Calculated properties

Compound & Space group & System & Theory & Remark & Polycrystalline shear wave velocity [km s⁻¹] & Debye temperature derived from elastic moduli [K] & expt. \\
\hline
MgAgAlSe3 & Cc & - & SevenNet-l3i5+D3(BJ) (machine-learned potential) & - & 1.782 & 205.2 & - \\
Sn$_2$FeC$_6$P$_6$ & No. 162 & - & rVV10 & - & 1.810 & 216.0 & - \\
Co$_5$Ir & No. 189 & - & r2SCAN & - & 2.909 & 430.9 & - \\
CdMg$_3$CsAs$_3$ & No. 25 & - & PBEsol & - & 2.101 & 232.6 & - \\
AgAuLa$_2$Mg$_4$ & No. 38 & Amm2-type order, 44% pairs of dissimilar atoms & PET-OMat-S (machine-learned potential) & - & 1.953 & 222.0 & - \\
WTa$_3$As$_4$ & No. 2 & - & MACE-MPA-0 (machine-learned potential) & - & 2.503 & 323.2 & - \\
BAl$_4$P$_4$As & No. 82 & - & PBEsol & - & 4.387 & 546.4 & - \\
Tl$_2$CaI$_4$ & No. 12 & - & LDA & - & 1.197 & 119.1 & - \\
InLaRb$_2$O$_4$ & No. 10 & - & r2SCAN & - & 2.606 & 332.6 & - \\
PdIrMnTi & No. 131 & - & PBEsol & - & 2.819 & 389.0 & - \\
Ga4AlBP6 & P3m1 & - & r2SCAN & - & 4.041 & 500.9 & - \\
Zn2SnPbAs2Sb2 & P1 & - & PET-OMAD-S (machine-learned potential) & - & 1.759 & 192.0 & - \\
InKAs & No. 12 & - & PBEsol & - & 1.617 & 172.5 & - \\
Li2InBS4 & Ama2 & - & PET-MAD-S 1.6 (machine-learned potential) & - & 2.921 & 363.5 & - \\
HgCdMgTe$_3$ & No. 20 & - & r2SCAN & - & 1.554 & 159.1 & - \\
Fe2NiZnN & P4/mmm & - & SOGGA & - & 3.527 & 538.5 & - \\
Ir$_4$FeLa$_2$Si$_3$ & No. 115 & - & r2SCAN & not the ground state & 2.502 & 320.6 & - \\
GaSr$_2$Se$_4$ & No. 14 & - & r2SCAN & - & 1.915 & 209.6 & - \\
YCuS2 & C2/m & on the lattice of YCuSe2 & PBEsol & - & 2.759 & 322.4 & - \\
InScY$_2$N$_4$ & No. 65 & - & PBEsol & - & 4.337 & 605.3 & - \\
Zr & Fm-3m & - & PBEsol & - & 2.150 & 256.1 & Zr (hexagonal, P63/mmc): transverse speed of sound 2250 m/s (298 K); Zr (phase not stated): Debye temperature 291 K (calorimetric, from low-temperature heat capacity) \\
GaPdSc & No. 194 & - & r2SCAN & - & 2.666 & 344.5 & - \\
Na2LaSbSe4 & P2/m & - & PBEsol & - & 2.100 & 232.9 & - \\
CoTiZrSi$_2$ & No. 119 & - & r2SCAN & - & 3.345 & 448.6 & - \\
Mn$_4$Nb$_2$GeSi & No. 123 & - & r2SCAN & doubtful: it relaxed to a cell whose proportions differ from the given one's by over 8% & 2.729 & 366.4 & - \\
Al2SiO5 & Cmcm & - & r2SCAN & - & 5.934 & 938.3 & Al2SiO5 (Pnma): Debye temperature 809 K (single crystal, from elastic constants, mean sound speed from measured single-crystal elastic constants); Al2SiO5 (Pnnm): transverse speed of sound 5.65 km/s (Voigt average of Brillouin elastic constants of Vaughan and Weidner) \\
NiCsF$_3$ & No. 221 & - & PBEsol & not the ground state & 2.667 & 363.9 & - \\
Mn3Co2PtNi2 & Fmm2 & - & PBEsol & doubtful & 3.178 & 466.8 & - \\
HgMg$_3$S$_3$Se & No. 38 & cell parameters taken from Cd$_3$HgS$_3$Se & r2SCAN & - & 2.395 & 266.6 & - \\
USiS & P4/nmm & - & PBEsol & - & 3.009 & 377.9 & - \\
GaZnU & No. 194 & - & PBEsol & - & 2.394 & 303.8 & - \\
Cu$_2$USi$_2$ & No. 139 & - & PBEsol & - & 2.792 & 374.7 & - \\